formula & space group & system & expt. & method & remark & result \\
\hline
Sr2ZnBi2 & Ibam & - & - & GGA-PBE & - & mass per unit volume 6.369 g/cm3; mean NN distance 3.030 Å; lattice parameter a 7.083 Å; unit cell dimension b 13.92 Å; c 6.964 Å; mean bond length between the Sr site and its 8 nearest neighbours 3.467 Å \\
rhombohedral C$_2$Si$_3$ & R3m & - & - & GGA-PBE & - & mass per unit volume 3.042 g/cm3; mean NN distance 1.938 Å; lattice parameter a 3.149 Å; c 41.29 Å; mean bond length between the C site and its 4 nearest neighbours 1.913 Å \\
rhombohedral GeO$_6$Ti$_2$Zn & R3 & - & - & GGA-PBE & - & mass per unit volume 4.815 g/cm3; mean NN distance 1.934 Å; lattice parameter a 5.194 Å; mean bond length between the Zn site and its 6 nearest neighbours 2.195 Å \\
cubic molybdenum monocarbide & F-43m & - & MoC (hexagonal): density 9.06 g/cm³ & GGA-PBEsol & - & mass per unit volume 7.145 g/cm3; mean NN distance 2.012 Å; lattice parameter a 4.647 Å; mean bond length between the Mo site and its 4 nearest neighbours 2.012 Å \\
orthorhombic GeLi$_6$Ni$_6$SnZn$_2$ & Fmm2 & - & - & DFT-LDA & - & mass per unit volume 6.426 g/cm3; mean NN distance 2.448 Å; lattice parameter a 8.215 Å; unit cell dimension b 10.30 Å; c 8.748 Å; mean bond length between the Ni site and its 12 nearest neighbours 2.534 Å \\
orthorhombic AuCdSi & Fmmm & - & - & GGA-PBEsol & - & mass per unit volume 10.16 g/cm3; mean NN distance 2.675 Å; lattice parameter a 5.580 Å; unit cell dimension b 8.271 Å; c 9.564 Å; mean bond length between the Au site and its 10 nearest neighbours 2.792 Å \\
cubic BaBiHfNaO$_6$ & F-43m & - & - & GGA-PBEsol & - & mass per unit volume 7.533 g/cm3; mean NN distance 2.229 Å; lattice parameter a 8.280 Å; mean bond length between the Hf site and its 6 nearest neighbours 2.048 Å \\
galena (lead monosulfide) & - & - & density 7.6 g/cm³ (rock salt, 300 K), a = 5.936 Å (cubic, 299 K) & rev-vdW-DF2 & - & mass per unit volume 7.456 g/cm3; mean NN distance 2.987 Å; lattice parameter a 5.974 Å; mean bond length between the Pb site and its 3 nearest neighbours 2.987 Å \\
tetragonal Sc$_2$CH$_2$ & I-4m2 & - & - & r²SCAN & - & mass per unit volume 2.008 g/cm3; mean NN distance 2.030 Å; lattice parameter a 3.893 Å; c 11.34 Å; mean bond length between the Sc site and its 5 nearest neighbours 2.099 Å \\
cubic Co$_4$NbW & F-43m & uniaxial strain ε = -3% along [001] & - & GGA-PBEsol & - & mass per unit volume 12.04 g/cm3; mean NN distance 2.422 Å; shortest center-to-vertex distance in the Co coordination polyhedron 2.299 Å; longest Co–neighbour distance in the first coordination sphere 2.354 Å; mean ε$_{trans}$ 1.003 % \\
rhombohedral Al$_2$In$_2$PSb$_3$ & R3m & - & - & DFT-LDA & - & mass per unit volume 4.898 g/cm3; mean NN distance 2.596 Å; lattice parameter a 4.329 Å; c 42.61 Å; mean bond length between the P site and its 4 nearest neighbours 2.516 Å \\
tetragonal SSeSn$_2$ & P4/mmm & - & - & GGA-PBE & - & mass per unit volume 5.476 g/cm3; mean NN distance 2.978 Å \\
WSe3 & Pm-3m & - & - & GGA-PBEsol & - & mass per unit volume 5.979 g/cm3; mean NN distance 2.444 Å; lattice parameter a 4.889 Å; mean bond length between the Se site and its 2 nearest neighbours 2.444 Å \\
L10 MnPd & - & - & a = 2.877, c = 3.585 Å (diffraction) & GGA-PBE & not the ground state & mass per unit volume 8.832 g/cm3; mean NN distance 2.712 Å; lattice parameter a 2.983 Å; c 3.408 Å; mean bond length between the Pd site and its 12 nearest neighbours 2.802 Å \\
NiO2 & Fd-3m & -2% biaxial strain in the (001) plane & - & GGA-PBE & - & mass per unit volume 4.832 g/cm3; mean NN distance 1.876 Å; shortest center-to-vertex distance in the O coordination polyhedron 1.876 Å; longest O–neighbour distance in the first coordination sphere 1.891 Å; lattice strain Δd/d$_0$ of the (001) planes 2.001 % \\
L21 FeRu$_2$Sn & - & -2.4% (001) biaxial strain & - & GGA-PBEsol & - & mass per unit volume 10.97 g/cm3; mean NN distance 2.647 Å; shortest center-to-vertex distance in the Ru coordination polyhedron 2.647 Å; longest Ru–neighbour distance in the first coordination sphere 2.647 Å; lattice strain Δd/d$_0$ of the (001) planes 2.981 % \\
CaLa2TiO6 & R-3 & - & - & GGA-PBE & - & mass per unit volume 5.496 g/cm3; mean NN distance 2.095 Å; lattice parameter a 5.900 Å; c 13.88 Å; mean bond length between the Ca site and its 6 nearest neighbours 2.309 Å \\
La3TiAl2O9 & Cmmm & - & - & GGA-PBEsol & - & mass per unit volume 6.570 g/cm3; mean NN distance 2.036 Å; lattice parameter a 5.396 Å; unit cell dimension b 16.19 Å; c 3.833 Å; mean bond length between the Ti site and its 6 nearest neighbours 1.955 Å \\
cubic In$_4$P$_3$Sb & P-43m & +1.6% (001) biaxial strain & - & DFT-LDA & - & mass per unit volume 5.136 g/cm3; mean NN distance 2.587 Å; shortest center-to-vertex distance in the Sb coordination polyhedron 2.730 Å; longest Sb–neighbour distance in the first coordination sphere 2.730 Å; lattice strain Δd/d$_0$ of the (001) planes -1.850 % \\
hexagonal tungsten sulfide selenide & P-6m2 & - & - & PBE+D3(BJ) & - & mass per unit volume 8.772 g/cm3; mean NN distance 2.462 Å; lattice parameter a 3.215 Å; c 24.94 Å; mean bond length between the W site and its 6 nearest neighbours 2.472 Å \\
rhombohedral HfO$_4$Sn & R-3m & pressure: 8 GPa & - & r²SCAN & - & mass per unit volume 9.552 g/cm3; mean NN distance 2.155 Å; min. NN distance for Sn 2.156 Å \\
tetragonal GaGeInS$_4$ & I-4m2 & - & - & GGA-PBE & - & mass per unit volume 4.410 g/cm3; mean NN distance 2.487 Å; lattice parameter a 5.365 Å; c 10.08 Å; mean bond length between the In site and its 6 nearest neighbours 2.632 Å \\
Cd3Zn3Se2Te4 & P3m1 & - & - & GGA-PBE & - & mass per unit volume 5.416 g/cm3; mean NN distance 2.651 Å; lattice parameter a 4.422 Å; c 21.76 Å; mean bond length between the Zn site and its 4 nearest neighbours 2.658 Å \\
trigonal S$_4$SnZr & P3m1 & - & - & PBE+D3(BJ) & - & mass per unit volume 4.186 g/cm3; mean NN distance 2.568 Å; lattice parameter a 3.651 Å; c 11.62 Å; mean bond length between the Zr site and its 6 nearest neighbours 2.560 Å \\